Computed values

monoclinic Nb2TiVSe8 (C2/m), under biaxial strain of -0.75% in the (001) plane; DFT-PBEsol; net magnetic moment 0.18 μB/atom
monoclinic Ni6Si4P (P2_1/m); DFT-PBE; net magnetic moment 0.00 μB/atom
tetragonal CoNiF6 (P4_2nm); PBE+U; net magnetic moment 0.38 μB/atom
α-manganese sulfide (Fm-3m); HSEsol (remark: not the ground state); net magnetic moment 2.50 μB/atom
CsCl-type MgDy; LDA (VWN); net magnetic moment 2.39 μB/atom
LaMnFeGe2 (I-4m2), +1.5% uniaxial strain along [110]; RPBE (remark: doubtful); net magnetic moment 0.46 μB/atom
monoclinic YV4Mn3O12 (C2/m); DFT-r2SCAN; net magnetic moment 0.13 μB/atom
cubic RhRuZn2 (Fm-3m); DFT-PBE; net magnetic moment 0.23 μB/atom
Cr4Al13Ge4 (F-43m); DFT-PBE; net magnetic moment 0.09 μB/atom
cubic NiFe (Pm-3m); DFT-PBE; net magnetic moment 1.74 μB/atom; vs experiment: NiFe (alloy, Fm-3m): saturation moment per atom 1.64 μB (magnetic induction)
tetragonal Co2Ir (I4/mmm), pressurized to 2.5 GPa; DFT-PBE; net magnetic moment 0.00 μB/atom
orthorhombic Na2FeO3 (Cmc2_1); DFT (LDA); net magnetic moment 0.00 μB/atom